First-principles data

Within HSE06, Li3LaBi2 (P-3m1) (remark: without spin-orbit coupling) is found to have a theoretical band gap of 0.3 eV.
Within Boltzmann equation in r2SCAN, with Hg's mass set to 112.4, HgZn2S3 (Cc) (temperature: 300, mass of: Hg, mass: 112.4) is found to have a mean lattice thermal conductivity at 300 K by the Boltzmann equation in r2SCAN, with one element's mass changed of 2.92 W/(m K), a lattice thermal conductivity in its best direction at 300 K by the Boltzmann equation in r2SCAN, with one element's mass changed of 3.25 W/(m K), a lattice thermal conductivity in its worst direction at 300 K by the Boltzmann equation in r2SCAN, with one element's mass changed of 2.63 W/(m K), a ratio of the best direction's lattice thermal conductivity to the worst's at 300 K by the Boltzmann equation in r2SCAN, with one element's mass changed of 1.23, a mean lattice thermal conductivity with one isotope of each element at 300 K by the Boltzmann equation in r2SCAN, with one element's mass changed of 2.95 W/(m K) and a mean width of the phonons, as a share of their frequency, at 300 K by the Boltzmann equation in r2SCAN, with one element's mass changed of 2.29 %.
Within r2SCAN+rVV10, alpha-sodium hexafluoroaluminate is found to have a magnetic moment of 0.0 μB per atom.
In3Te2Se2 (C2/m) (wavelength: 633, thickness: 10) was studied in PBEsol, for the best-conducting or the mean polarisation (remark: above a zero of ε1 at 0.83 eV that is too damped to count), where its energy of the lowest plasmon for the best-conducting or the mean polarisation equals 14.39 eV.
MgGa2SiN4 (I-42m) was studied in r2SCAN+rVV10, where its density equals 4.72 g/cm³, its energy above competing phases equals 29 meV/atom and its cohesive energy equals 5.02 eV/atom.
Hf3SiO8 (P-43m) was studied in HSE06, where its theoretical least direct gap equals 6.10 eV.
Ti2InN MAX phase was studied in Meep, on r2SCAN, where its wire-grid extinction ratio at 365 nm equals 25.4 dB and its wire-grid transmittance at 365 nm equals 65 %.
Within r2SCAN+DMFT at 600 K with a fixed double counting, Fe3Rh5 (Cmmm) is found to have a resistivity's change with a tenth of the assumed scattering rate of 11 %, a paramagnet's power factor at 600 K by DMFT of 0.0 μW/(cm K²) and a paramagnet's electronic thermal conductivity at 600 K by DMFT of 25.0 W/(m K).
Within PBEsol with ACBN0's U's, murdochite-type Mg6MnO8 is found to have a mean U of the most electronegative anion's p shell by ACBN0 of 9.1 eV.
alpha-ZnP2 (P43212) was studied in HSE06, where its volume equals 20 Å³ per atom. As measured, it has a volume of 19.99 Å³/atom (diffraction).
Ag2HgSiTe4 (I-4) was studied in r2SCAN+rVV10, where its volume equals 31 Å³ per atom.
Within r2SCAN+rVV10, Pb2As3O6Br (P21/m) is found to have a volume of 18 Å³ per atom.
a (015)-oriented NbPt2 surface (Immm) was studied in r²SCAN, where its surface energy equals 2.4 J/m².
Bi2GeSe4 (R-3m) was studied in r2SCAN+D4, where its formation energy equals -0.4 eV per atom.
Within r²SCAN, Zn2NI (Pnma) is found to have a lattice thermal conductivity in its best direction at 300 K by the Boltzmann equation in r2SCAN of 1.95 W/(m K).
LiBiO3 (Pccn) was studied in r2SCANh, where its theoretical band gap equals 1.5 eV. In experiments on it, the optical gap is 1.8 eV (diffuse reflectance).
Within Boltzmann equation in r2SCAN, ilmenite-type CuVO3 (R-3) is found to have a share of the lattice thermal conductivity that is tunnelling between modes at 300 K by the Boltzmann equation in r2SCAN of 12.71 %, a ratio of the best direction's lattice thermal conductivity to the worst's at 300 K by the Boltzmann equation in r2SCAN of 1.71, a lattice thermal conductivity in its worst direction at 300 K by the Boltzmann equation in r2SCAN of 2.76 W/(m K), a mean width of the phonons, as a share of their frequency, at 300 K by the Boltzmann equation in r2SCAN of 3.83 % and a mean lattice thermal conductivity in r2SCAN at 300 K of 4.07 W/(m K).
Within r²SCAN, Al2GeO4(OH)2 (C2/c) is found to have a formation energy of -2.3 eV per atom.
NaV2O4 (C2/c) was studied in r2SCAN+U (remark: without LO-TO splitting), where its highest zone-center phonon equals 634 cm⁻¹.
YGa2 (P6/mmm) was studied in r²SCAN, where its highest vibration at Γ, without the longitudinal shift equals 275 cm⁻¹, its lowest optical vibration equals 51 cm⁻¹ and its frequency of Y in step with its own copies equals 117 cm⁻¹.
Within r²SCAN, HfGeO4 (I41/a) (remark: without LO-TO splitting) is found to have a highest zone-center phonon of 800 cm⁻¹.
Within HSE06 with spin-orbit coupling, on the junction's k-mesh, LiCa4B3N6 (Im-3m) is found to have a theoretical band gap of the junction's crystal, with spin-orbit coupling of 3.34 eV.
Within HSE06+D3, AuAsS (Pca21) is found to have a volume of 21 Å³ per atom.
wolframite-type scandium niobate (P2/c) was studied in r2SCAN with the gap of HSE06, with independent particles, where its highest principal refractive index at 450 nm equals 2.31.